DFT results

At the PET-OMAD-S (machine-learned potential) level, β-brass (CuZn) shows a volume of 12.3 Å³/atom. As measured, it has a volume of 12.77 Å³/atom (diffraction).
At the PET-MAD-S 1.6 (machine-learned potential) level, Pb2CaTa3O9 in P4/mmm ((001) biaxial strain, ε = -0.5%) shows a volume of 13.1 Å³/atom.
At the MACE-MPA-0 (machine-learned potential) level, CuPt-ordered In2PAs in R3m shows a volume of 28.1 Å³/atom.
According to PBEsol+D3(BJ), Ga2AlAs3 in P3m1 ((0001) biaxial strain, ε = +3%) has a volume of 23.1 Å³/atom.
At the PET-MAD-S 1.6 (machine-learned potential) level, FeB-type titanium monosilicide shows a volume of 14.8 Å³/atom.
At the PBE+D3 level, CdZn5S5Se in P3m1 ((11-20) biaxial strain, ε = +1%) shows a volume of 21.0 Å³/atom.
At the DFT (PBEsol) level, PbTi2SnO6 in Fm-3m shows a volume of 12.0 Å³/atom.
At the SevenNet-0 (machine-learned potential) level, Ti5Nb3 in Pm shows a volume of 17.8 Å³/atom.
According to PET-MAD-S 1.6 (machine-learned potential), TiHfSi2 in Pmmm has a volume of 16.0 Å³/atom.
According to DFT (PBEsol), B2 AuY has a volume of 22.3 Å³/atom. In the lab, it shows a volume of 22.54 Å³/atom (diffraction).
According to DFT (PBEsol), KNaF2 in R-3m has a volume of 15.3 Å³/atom.
According to DFT (PBEsol), Ta4C3N in Pm-3m has a volume of 10.8 Å³/atom.